Simulation summary

* LaCuOTe in P4/nmm, structure relaxed at the r²SCAN level: CAM-B3LYP calculated smallest direct gap 4.88 eV [observed: band gap 2.31 eV (293 K, optical absorption edge)]
* Cs2W3O9(TeO3) in P63: HSE06+D3 calculated smallest direct gap 4.08 eV